{"compound": "HfTiNb2O8", "space_group": "Cm, no. 8", "method": "GGA-PBEsol", "calculated density [g/cc]": 6.023, "mean nearest-neighbor separation [Å]": 1.974, "lattice parameter a [Å]": 10.30, "lattice parameter b [Å]": 4.039, "unit-cell edge length c [Å]": 7.714, "conventional unit-cell parameter β [degrees]": 111.9}
{"compound": "TiO2-II", "space_group": "Pbcn, no. 60", "system": "(001) slab, 9.8 Å thick film", "method": "GLLB-SC", "calculated bandgap energy [eV]": 4.6, "experiment": "TiO2 (Pbcn): band gap 3.18 eV (powder, nanostructure, valence-loss EELS and UV-VIS diffuse reflectance)"}
{"compound": "RuCo4", "space_group": "C2/m, no. 12", "system": "(001) slab, 5.3 Å thick film", "method": "r²SCAN", "remark": "doubtful", "WF [eV]": 4.3}
{"compound": "B27-TiB", "system": "(001) slab, 6.8 Å thick film", "method": "GGA-PBEsol", "surface energy per unit area [J/m^2]": 3.4}
{"compound": "PbSnO2", "system": "two-dimensional (2D) nanosheet", "method": "WC", "remark": "doubtful", "IP [eV]": 4.3}
{"compound": "Janus SnSSe", "system": "two-dimensional (2D) nanosheet, 2 layers thick", "method": "PBE0@PBE", "remark": "doubtful", "electron affinity [eV]": 5.0}
{"compound": "WMo2", "space_group": "P-3m1", "system": "under +1.2% of biaxial strain in the (0001) plane ({111} on the underlying cubic axes)", "method": "rSCAN", "density of electronic states g(E) within roughly 0.4 eV on either side of the Fermi level [states/eV per atom]": 0.558}
{"compound": "NiAs-type BiNi", "system": "(10-10) slab, 10.7 Å thick film", "method": "PET-OMat-S (machine-learned potential)", "surface energy per unit area [J/m^2]": 0.8}